Calculated properties

According to PBEsol, Ta2S5 (Cmmm) has a formation energy of -0.65 eV/atom.
According to r2SCAN, NiW2 (Fm-3m) (remark: doubtful) has a mean Fermi velocity of 3.742 10⁵ m/s.
According to r²SCAN+D3(BJ), NaYZr2O6 (Amm2) (at 6 GPa) has a mean electron effective mass of 0.51 m_e.
At the PBE+U level, Rb2Mn3Ge5O14 (P1) shows a lattice constant a of 6.341 Å, a lattice constant b of 7.347 Å and a lattice constant c of 8.155 Å.
According to PBE+D3(BJ), TiSn3S4Se4 (P3m1) (+0.75% biaxial strain in the (0001) plane) has a calculated band gap of 0.18 eV.
At the PET-OMat-S (machine-learned potential) level, FeCo4Ni3 (P-4m2) shows a shear modulus (Hill average) of 92.35 GPa, a Young's modulus (Hill average) of 237.0 GPa, an elastic constant C11 of 253.5 GPa, an elastic constant C12 of 135.9 GPa, an elastic constant C13 of 153.1 GPa and an elastic constant C33 of 247.7 GPa.
According to r2SCAN, Zr3Bi (P6_3/mmc) has a volume of 23.0 Å³/atom.
At the r2SCAN level, Ni3Fe (R-3m) (+1% biaxial strain in the (11-20) plane) shows a net magnetic moment of 1.22 μB/atom. When unstrained Ni3Fe (Pm-3m) is measured, the saturation moment per atom is 1.183 μB (magnetic induction).
At the PBEsol+D3(BJ) level, a sheet of Hg3Pb2SiCl18 shows an ionization energy of 7.28 eV.
At the PET-MAD-S 1.6 (machine-learned potential) level, In2ScAlN4 (P3m1) (on the lattice of In2GaAlN4) shows an elastic constant C44 of 44.17 GPa.
According to MACE-MPA-0 (machine-learned potential), GeSn5N8 (Pm) has a volume of 16.3 Å³/atom.
According to PBE, SnHfO4 (Cmmm) (on the lattice of SnGeO4) (remark: without LO-TO splitting) has a highest zone-center phonon frequency of 904 cm-1.
According to r2SCAN, LaPbAlTiO6 (I-4m2) has a volume of 11.5 Å³/atom.
According to PBE, beta-NiAl (+1% biaxial strain in the (001) plane) has a density of 5.845 g/cm³, a mean distance to the nearest neighbour of 2.510 Å, a shortest distance from Al to its first shell of neighbours of 2.510 Å, a longest distance from Al to its first shell of neighbours of 2.510 Å and a strain normal to the (001) plane of -1.442 %. Experimentally, unstrained NiAl (Pm-3m) has a density of 5.86 g/cm³.
According to MACE-MPA-0 (machine-learned potential), Ti2N2O (Cmc2_1) has a bulk modulus of 70 GPa.
According to PBE, Sn5Si7 (P3m1) has a volume of 26.5 Å³/atom.
At the rVV10 level, TiReS2Se2 (P3m1) (remark: doubtful: it includes the strain energy of another functional's geometry) shows a formation energy of -0.63 eV/atom.
At the r2SCAN level, Bi2FeAlO6 (R3) (remark: not the ground state; doubtful: two programs disagree under PBEsol) shows a mean electron effective mass of 2.74 m_e.
At the PBE level, CoNi3Si4 (R3) shows a density of states within about 0.2 eV of the Fermi level of 0.304 states/eV per atom.
According to PET-OMAD-S (machine-learned potential), HfTaSi4 (F222) (remark: without LO-TO splitting) has a highest zone-center phonon frequency of 392 cm-1.
According to SevenNet-l3i5 (machine-learned potential), Sn4SSe3 (P4/mmm) has a formation energy of -0.42 eV/atom.
According to PET-OMat-S (machine-learned potential), YbNiSb half-Heusler has a formation energy of -0.91 eV/atom.
At the PBE level, a sheet of InSbSeTe2 (on the lattice of BiSbSeTe2) (remark: doubtful) shows an electron affinity of 4.88 eV.
According to PBEsol, Sr4RuIrO8 (C2/m) (-2% biaxial strain in the (010) plane) (remark: doubtful) has a net magnetic moment of 0.05 μB/atom.
According to LDA, a sheet of SnSiS2Se2 (+3% biaxial strain in its plane) (remark: doubtful) has an ionization energy of 6.31 eV.
According to PBEsol, Sr2HfSnO6 (Fm-3m) has a mean electron effective mass of 0.34 m_e.
According to LDA, β-Ge3N4 (P63/m) has an energy relative to the I-43d structure of -39.79 meV/atom.
At the LDA level, YCdInO4 (R3m) shows a mean electron effective mass of 0.21 m_e.
According to LDA, Co3Ni2Si10 (C2/m) (+1.5% shear strain between [010] and [001]) has a mean distance to the nearest neighbour of 2.276 Å, a shortest distance from Co to its first shell of neighbours of 2.262 Å and a longest distance from Co to its first shell of neighbours of 2.312 Å.
At the LDA+U level, MnNiF4 (Cmmm) (remark: not the ground state) shows a largest spin moment on one atom of 4.673 μB.
According to optB88-vdW, BaHfS3 (P4mm) (remark: doubtful: it includes the strain energy of another functional's geometry) has a formation energy of -2.11 eV/atom.
At the rev-vdW-DF2 level, TaAs2 (I4/mmm) shows a volume of 17.0 Å³/atom.